Computed values

With DFT-HSE06, we obtain for C12H10Br2O3 (P-1) a theoretical minimum direct band gap of 4.24 eV and a theoretical E_g^SOC of 4.19 eV.
Calculations on K3Sc3HfS8 (R-3m) with DFT-HSE06 yield a theoretical minimum direct band gap of 2.55 eV, a theoretical E_g^SOC of 2.50 eV and a theoretical SOC-corrected minimum direct gap of 2.50 eV.
With DFT-HSE06, we obtain for SrRhTeO6 (P312) a theoretical minimum direct band gap of 1.81 eV.
Calculations on Cu3LaS3 (P-31m) with DFT-HSE06 yield a theoretical minimum direct band gap of 2.36 eV and a theoretical E_g^SOC of 2.03 eV.
With DFT-HSE06, we obtain for NiZnRb2F6 (Fm-3m) a theoretical minimum direct band gap of 6.15 eV.
Calculations on IrCrCaO6 (P-31c) with DFT-HSE06 yield a theoretical minimum direct band gap of 1.32 eV.
With DFT-HSE06, we obtain for LiGe2VO6 (P21/c) a theoretical minimum direct band gap of 3.32 eV.
With DFT-HSE06, we obtain for C11H14BrNO3S (P-1) a theoretical minimum direct band gap of 4.81 eV and a theoretical E_g^SOC of 4.74 eV.
Calculations on CuC4NH3I (P-1) with DFT-HSE06 yield a theoretical minimum direct band gap of 1.93 eV, a theoretical E_g^SOC of 1.79 eV and a theoretical SOC-corrected minimum direct gap of 1.83 eV. In experiments on it, the optical gap is 2.28 eV (powder, diffuse reflectance).
Calculations on Zr2NiS4 (Cm) with DFT-HSE06 yield a theoretical minimum direct band gap of 0.75 eV, a theoretical E_g^SOC of 0.75 eV and a theoretical SOC-corrected minimum direct gap of 0.75 eV.
Calculations on Rb2PaOCl5 (I4mm) with DFT-HSE06 yield a theoretical minimum direct band gap of 5.19 eV, a theoretical E_g^SOC of 4.92 eV and a theoretical SOC-corrected minimum direct gap of 4.94 eV.
With DFT-HSE06, we obtain for C3H11ClNOP (P-1) a theoretical minimum direct band gap of 6.63 eV and a theoretical E_g^SOC of 6.58 eV.
Calculations on HgNO4H (P21/c) with DFT-HSE06 yield a theoretical minimum direct band gap of 3.78 eV, a theoretical E_g^SOC of 3.73 eV and a theoretical SOC-corrected minimum direct gap of 3.73 eV.
With DFT-HSE06, we obtain for CaGe7N10 (Pc) a theoretical minimum direct band gap of 3.75 eV and a theoretical E_g^SOC of 3.66 eV.
With DFT-HSE06, we obtain for δ-Ga2O3 a theoretical minimum direct band gap of 4.44 eV and a theoretical E_g^SOC of 4.32 eV. As measured, Ga2O3 (β, C2/m) has a smallest direct gap of 4.9 eV (ARPES) and a band gap of 4.85 eV.
With DFT-HSE06, we obtain for Sc2S3 (Fddd) a theoretical minimum direct band gap of 2.02 eV and a theoretical E_g^SOC of 1.96 eV. As measured, it has a band gap of 2.8 eV.
With DFT-HSE06, we obtain for VAlO4 (I-4) a theoretical minimum direct band gap of 5.18 eV and a theoretical E_g^SOC of 5.02 eV.
With DFT-HSE06, we obtain for C11H8IN3O (P-1) a theoretical minimum direct band gap of 3.03 eV, a theoretical E_g^SOC of 2.98 eV and a theoretical SOC-corrected minimum direct gap of 2.98 eV.
Calculations on Mo2AgLaO8 (P-3m1) with DFT-HSE06 yield a theoretical minimum direct band gap of 4.75 eV and a theoretical E_g^SOC of 4.68 eV.
With DFT-HSE06, we obtain for BiMgRaH (P3m1) a theoretical minimum direct band gap of 2.17 eV, a theoretical E_g^SOC of 1.43 eV and a theoretical SOC-corrected minimum direct gap of 1.68 eV.
Calculations on C16H4N4Cl4 (P-1) with DFT-HSE06 yield a theoretical minimum direct band gap of 2.28 eV and a theoretical E_g^SOC of 2.25 eV.
With DFT-HSE06, we obtain for C15H10ClNO4S (P-1) a theoretical minimum direct band gap of 2.77 eV and a theoretical E_g^SOC of 2.66 eV.
With DFT-HSE06, we obtain for Pa2Pb2O7 (Cmmm) a theoretical minimum direct band gap of 3.77 eV, a theoretical E_g^SOC of 3.12 eV and a theoretical SOC-corrected minimum direct gap of 3.64 eV.
Calculations on Rb4U5O16Cl2 (P21/c) with DFT-HSE06 yield a theoretical minimum direct band gap of 3.47 eV, a theoretical E_g^SOC of 3.03 eV and a theoretical SOC-corrected minimum direct gap of 3.07 eV.
Calculations on MgFe2Cl8 (C2/m) with DFT-HSE06 yield a theoretical minimum direct band gap of 3.49 eV.
With DFT-HSE06, we obtain for C14H10Cl3NO4 (C2) a theoretical minimum direct band gap of 4.16 eV and a theoretical E_g^SOC of 4.16 eV.
With DFT-HSE06, we obtain for C2H8N2O3 (Pna21) a theoretical minimum direct band gap of 5.68 eV and a theoretical E_g^SOC of 5.65 eV.
Calculations on SrBaSi (P4/nmm) with DFT-r2SCAN yield a theoretical minimum direct band gap of 0.08 eV.
With DFT-HSE06, we obtain for AgLaBaTeS2 (Cmcm) a theoretical minimum direct band gap of 1.93 eV, a theoretical E_g^SOC of 1.82 eV and a theoretical SOC-corrected minimum direct gap of 1.84 eV.
Calculations on C6H8FeKN3O10 (P2/c) with DFT-HSE06 yield a theoretical minimum direct band gap of 1.56 eV.
Calculations on MnP3O9 (P-1) with r2SCAN+U yield a theoretical minimum direct band gap of 1.96 eV.
Calculations on TlCsI4 (P21/c) with DFT-HSE06 yield a theoretical minimum direct band gap of 1.98 eV, a theoretical E_g^SOC of 1.80 eV and a theoretical SOC-corrected minimum direct gap of 1.88 eV.